* tetragonal Si$_{2}$C (I-4m2), (100) facet, t$_{film}$ = 9.7 Å: LDA (remark: doubtful: the k-mesh, or the interpolation on it, may be too coarse) E$_{vac}$ − E$_{F}$ 4.70 eV
* tetragonal Sr$_{2}$SnSb$_{2}$ (P4/mbm), neutral Sb-on-Sn antisite, supercell size: 30 atoms: r²SCAN average outward displacement of the defect's nearest neighbors 0.010 Å, largest atomic shift in the host crystal 0.069 Å
* tetragonal CoGa$_{5}$ (I4/mcm), neutral missing Co atom, supercell size: 24 atoms: HSEsol DOS near E$_{F}$ (about ±0.4 eV) 0.272 states/eV per atom
* chalcopyrite CdGeAs$_{2}$, Mo-on-Cd substitution, site fraction 1/8: AM05 (remark: doubtful: it includes the strain energy of another functional's geometry) energy of substitution 2.10 eV
* hexagonal ZrO (P-62m), Ag substituting for Zr (6-fold site), 1 in 18: r2SCAN+rVV10 DOS near E$_{F}$ (about ±0.4 eV) 0.246 states/eV per atom
* Cr3C2 (R-3c): r²SCAN K$_{0}$ 302 GPa; vs experiment: Cr3C2 (Pnma): bulk modulus = 292 GPa (powder, synchrotron XRD in a diamond anvil cell to 44.5 GPa)
* monoclinic ordered Cs$_{0.5}$K$_{2.5}$H$_{2}$F (C2/m): r²SCAN K$_{0}$ 19 GPa
* tetragonal Ru$_{5}$Pt$_{4}$ (I4/mmm), (001) facet, t$_{film}$ = 5.7 Å: HSE06 (remark: doubtful: it includes the strain energy of another functional's geometry) specific surface energy 2.98 J m-2
* SrAs (P-6m2): HSE06 calculated E$_{gap}$ 0.52 eV
* SrAgGe3 (I4mm), (100) surface, 4.5 Å film: PBEsol+D3(BJ) (remark: doubtful) DOS near E$_{F}$ (about ±0.2 eV) 0.614 states/eV per atom
* orthorhombic InGa$_{2}$P$_{2}$Sb (Imm2), (010) facet, t$_{film}$ = 8.2 Å: optB88-vdW calculated E$_{gap}$ 0.29 eV
* orthorhombic Ta$_{6}$Mo$_{5}$Co (Immm): PET-OMat-S (machine-learned potential) Hill shear modulus 75.71 GPa, E$_{Hill}$ 203.7 GPa, VRH Poisson's ratio 0.345, longitudinal wave velocity of the polycrystalline aggregate 4.843 km/s, polycrystalline transverse sound velocity 2.355 km/s, Debye temperature Θ$_{D}$ from the average sound velocity 309.7 K
* 4Hb-TaS$_{2}$, vanadium-on-Ta substitution (site 1 of 2), site fraction 1/12: r²SCAN (remark: doubtful: the cells may be in different spin or electronic states, so their differences needn't come from the stated change) DOS near E$_{F}$ (about ±0.4 eV) 0.460 states/eV per atom, spin polarization ratio near the Fermi energy -2.10 %, cell spin magnetic moment 4.312 Bohr magnetons
* trigonal GaAl$_{2}$PAs$_{2}$ (P3m1), S-on-P substitution (next to 1 Al and 3 Ga), site fraction 1/8: r²SCAN (remark: doubtful) calculated widest DOS gap near the Fermi level E$_{F}$ 0.903 eV
* V3Pd4 (P6/mmm), neutral Pd-on-V antisite, 28-atom cell: HSE06 DOS near E$_{F}$ (about ±0.4 eV) 0.650 states/eV per atom
* NbB (Fm-3m): PBEsol atomic volume 12.0 Å3/atom; vs experiment: NbB (Cmcm): volume = 11.39 Å³/atom (diffraction)